Formula	Symmetry	Functional	Result	experiment
Cs3Ag2PuCl9	P-3m1	r2SCAN+U	site moments (Ag) -0.13 μB; site moments (Pu) 4.32 μB	-
BaEuAg2P2	P-3m1, trigonal	r2SCAN	site moments (Eu) 6.85 μB; site moments (P) -0.03 μB	-
Na2Ba3PaS6	C2/m	r2SCAN+rVV10	site moments (Pa) 0.94 μB	-
Ba12SrCa6	R-3, rhombohedral	r2SCAN	site moments (Sr) -0.15 μB; site moments (Ca) 0.05 μB	-
Fr2AmB2O7	C2/c, monoclinic	r2SCAN	site moments (Am) 2.72 μB	-
Ba2ZnGeN	P21/m, monoclinic	r2SCAN+rVV10	site moments (Ge) 0.09 μB; site moments (N) 0.05 μB	-
Sr3BiO6	R-3, rhombohedral	r2SCAN	site moments (O) 0.16 μB	-
KCuFeCl5	C2/c, monoclinic	r2SCAN+U+rVV10	site moments (Cu) 0.51 μB; site moments (Fe) 3.59 μB	-
Rb3Ce(PO4)2	P-3m1	r2SCAN+U	site moments (Ce) 0.94 μB	-
FeB	I41/amd, tetragonal	r2SCAN	site moments (Fe) 2.19 μB; site moments (B) -0.04 μB	FeB (Pnma): ordered moment = 1.1 μB (for Fe, 4 K, magnetisation)
ZnNiMnO(PO4)2	Pnma	r2SCAN+U	site moments (Ni) -1.68 μB; site moments (Mn) 2.33 μB	-
CaCrNiP2	I-4m2	r2SCAN	site moments (Cr) 2.16 μB; site moments (Ni) -0.36 μB; site moments (P) -0.10 μB	-